First-principles data

Task: estimate the DFT-PBEsol result for FeSi-type RuSi in P213.
Answer: heat of formation -0.70 eV/atom
When RuSi (phase not stated) is measured, the formation enthalpy is -84.5 kJ/mol (298 K).

Q: What does DFT-PBEsol give for quartz (SiO2) in P3121?
A: The heat of formation is -2.85 eV/atom.
In the lab, it shows a formation enthalpy of -911 kJ/mol, or -3.15 eV/atom (α quartz, 298.15 K).

Q: What does revPBE give for Cs2Te3 in Cmc21 (remark: doubtful: it includes the strain energy of another functional's geometry)?
A: The heat of formation is -0.76 eV/atom.

Task: estimate the BLYP result for Bi3SbSn4O14 in R-3m (remark: doubtful: it includes the strain energy of another functional's geometry).
Answer: heat of formation -1.34 eV/atom

Task: estimate the SevenNet-0 (machine-learned potential) result for A15 Nb3Al in Pm-3n.
Answer: heat of formation -0.20 eV/atom
Measurements on it find a formation enthalpy of -77 kJ/mol (powder, 298 K, Knudsen effusion vapour pressure).

Task: estimate the DFT (LDA) result for Li2TaNbO6 in R3 (remark: doubtful: it includes the strain energy of another functional's geometry).
Answer: heat of formation -2.96 eV/atom

Task: estimate the PET-OMat-S (machine-learned potential) result for a free-standing 2D crystal of ordered CrBr0.5Cl2.5.
Answer: heat of formation -1.29 eV/atom

Q: What does DFT-PBE give for ordered GeSe1.5S0.5 in C2 (remark: doubtful: it includes the strain energy of another functional's geometry)?
A: The heat of formation is -0.26 eV/atom.

Q: What does r2SCAN+D3(BJ) give for CdPSe3 in R-3?
A: The heat of formation is -0.42 eV/atom.

Q: What does DFT-PBEsol give for Cd2AsP3 in C2?
A: The heat of formation is -0.09 eV/atom.

Task: estimate the PET-OMat-S (machine-learned potential) result for L21 LuCu2In.
Answer: heat of formation -0.32 eV/atom

Q: What does PET-OMat-S+D3(BJ) (machine-learned potential) give for Sr6AlInN6 in P-6?
A: The heat of formation is -0.77 eV/atom.

Task: estimate the DFT-PBEsol result for CaRuO3 in I4/mcm.
Answer: heat of formation -1.89 eV/atom

Task: estimate the rev-vdW-DF2 result for SnGeSb4Te8 in Cm.
Answer: heat of formation -0.14 eV/atom

Q: What does r2SCAN+D3(BJ) give for ordered Cd0.25Zn0.75O in Amm2?
A: The heat of formation is -1.46 eV/atom.

Task: estimate the DFT-r2SCAN result for GeSc2Se2Te2 in Imm2 (remark: doubtful: it includes the strain energy of another functional's geometry).
Answer: heat of formation -1.11 eV/atom